DFT results

Task: estimate the GW (G0W0 from r2SCAN) result for trigonal Sc2InN3 (space group #164) (ε_[0001] = +0.5%, uniaxial).
Answer: calculated VBM–CBM gap 2.1 eV

Q: What does DFT-HSE06 give for tetragonal ZnHfN2 (space group #122) ((001)-plane biaxial strain: +1.6%)?
A: The calculated VBM–CBM gap is 3.3 eV.

Task: estimate the vdW-DF2 result for tetragonal AgCuAl2Se4 (space group #82).
Answer: calculated VBM–CBM gap 0.5 eV

Q: What does HSE12s give for tetragonal Y2PdCd (space group #123)?
A: The calculated VBM–CBM gap is 0.0 eV.

Task: estimate the DFT-PBEsol result for PbSi5 (space group C2/m) (+2.4% biaxial strain in the (001) plane, other dimensions held) (remark: doubtful: the gap is so narrow that the bands may be crossed or inverted).
Answer: calculated VBM–CBM gap 0.1 eV

Q: What does HISS+SOC give for tetragonal Ba2Ag2SeTeH2 (space group #99) (in the unit cell of Ba2Ag2SeTeF2)?
A: The calculated VBM–CBM gap is 2.4 eV.

Task: estimate the B3LYP result for tetragonal ZnO (space group #87).
Answer: calculated VBM–CBM gap 3.0 eV
As measured, ZnO (P63mc) has a band gap of 3.2 eV (bulk).

Q: What does DD-r2SCANH give for monoclinic CsPdCl3 (space group #12) (in the unit cell of CsPdBr3)?
A: The calculated VBM–CBM gap is 5.6 eV.

Q: What does RS-DDH give for hexagonal PbCdSSe (space group #186) (external pressure of 1 GPa)?
A: The calculated VBM–CBM gap is 1.7 eV.

Task: estimate the DFT (LDA) result for tetragonal Sr3Lu2O5Te (space group #123) (in the unit cell of Sr3Sc2O5Te).
Answer: calculated VBM–CBM gap 2.1 eV

Q: What does vdW-DF2 give for orthorhombic NbVO5 (space group #62)?
A: The calculated VBM–CBM gap is 2.0 eV.

Q: What does DFT-HSE06 give for monoclinic WZrSi2 (space group #11) (in the unit cell of WTiSi2)?
A: The calculated VBM–CBM gap is 0.0 eV.

Q: What does DFT-PBEsol give for cubic CuAu3Sn4Sb4 (space group #215)?
A: The calculated VBM–CBM gap is 0.0 eV.

Task: estimate the HLE17 result for rhombohedral Ba2BN2H (space group #166).
Answer: calculated VBM–CBM gap 3.7 eV

Q: What does r2SCAN+D3(BJ)-ATM give for 2Ha-TaSe2 (sheared by +2.25% between the [1-100] and [0001] axes)?
A: The calculated VBM–CBM gap is 0.0 eV.
In experiments on unstrained TaSe2 (2H, P63/mmc), the band gap is 0 eV (a metal, no gap).

Task: estimate the DFT-HSE06 result for GdNbO4 (space group I41/amd).
Answer: calculated VBM–CBM gap 5.7 eV
In the lab, GdNbO4 (monoclinic fergusonite, C2/c) shows a band gap of 4.93 eV (powder, UV-vis diffuse reflectance).

Q: What does DFT-PBEsol give for MgHf2C (space group R-3m)?
A: The calculated VBM–CBM gap is 0.0 eV.

Q: What does DFT-PBEsol give for monoclinic SrTe2 (space group #15)?
A: The calculated VBM–CBM gap is 0.0 eV.

Q: What does PBEsol+DMFT give for tetragonal SrScNiAs2 (space group #119)?
A: The calculated VBM–CBM gap is 0.0 eV.

Q: What does DFT-HSE06 give for monoclinic Na2Tl3Br5 (space group #12)?
A: The calculated VBM–CBM gap is 3.3 eV.

Task: estimate the revTPSS result for rhombohedral ordered Sn0.25Ge0.75 (space group #160) ((0001)-plane biaxial strain: +1.5%).
Answer: calculated VBM–CBM gap 0.0 eV

Q: What does DFT-PBEsol give for monoclinic TiNi3Pt (space group #8)?
A: The calculated VBM–CBM gap is 0.0 eV.

Task: estimate the HISS result for rhombohedral GaAl4AsSb4 (space group #160) ((0001)-plane biaxial strain: -1.5%).
Answer: calculated VBM–CBM gap 0.8 eV

Task: estimate the WC result for NbAuAl2 (space group P4/mmm) (on the lattice of NbRhAl2).
Answer: calculated VBM–CBM gap 0.0 eV